Q: What does LDA give for TaS2 (R-3m) (at 2 GPa)?
A: The volume is 17.8 Å³/atom.
Experimentally, TaS2 (Fmm2) at ambient pressure has a volume of 35.06 Å³/atom (diffraction).